Calculated properties

According to hybrid DFT (HSE06), Ba2O(OH)2 [C2/m] has a calculated energy gap of 4.36 eV. According to DFT (r2SCAN), the nickel tin phosphide Ni21Sn2P6 [Fm-3m] has a calculated energy gap of 0.00 eV. According to r2SCAN+rVV10, intermetallic Li13Sn5 [P-3m1] has a calculated energy gap of 0.00 eV. According to DFT (r2SCAN), RhSi2O13P3 [P321] has a calculated energy gap of 2.70 eV. At the hybrid DFT (HSE06) level, Fe3(SO4)4·14H2O [P-1] shows a calculated energy gap of 0.00 eV. At the hybrid DFT (HSE06) level, Ag3PSe4 [Pmn21] shows a calculated energy gap of 1.41 eV. At the hybrid DFT (HSE06) level, tetraphosphorus hexasulfide (P4S6) [P21/m] shows a calculated energy gap of 2.88 eV. At the hybrid DFT (HSE06) level, boron nitride (BN) [F-43m] shows a calculated energy gap of 5.79 eV. When it is measured, the band gap is 6.0 eV (cubic (zincblende), indirect). At the DFT (r2SCAN) level, the thallium protactinium oxide TlPaO3 [Pm-3m] shows a calculated energy gap of 3.00 eV. According to evGW0, Sr3SiO [Pnma] has a calculated energy gap of 1.00 eV. When it is measured, the optical gap is 0.84 eV (from a Tauc plot for a direct gap, at room temperature, by diffuse reflectance, on a pressed powder). According to DD-r2SCANH with spin-orbit coupling, the sodium mercury oxide Na2HgO2 [I4/mmm] has a calculated energy gap of 4.01 eV. According to r2SCAN+rVV10, PdSbAs [P213] has a calculated energy gap of 0.00 eV. At the DFT (r2SCAN) level, intermetallic BaPd3Hg2 [P6/mmm] shows a calculated energy gap of 0.00 eV. According to DD-RSH-CAM with spin-orbit coupling, the rubidium copper sulfide RbCu3S2 [C2/m] has a calculated energy gap of 2.07 eV. According to hybrid DFT (HSE06), CdZn7Se8 [F-43m] has a calculated energy gap of 2.27 eV. At the G0W0 with spin-orbit coupling level, Ba4In2Te2Se5 [P4/mbm] shows a calculated energy gap of 3.00 eV.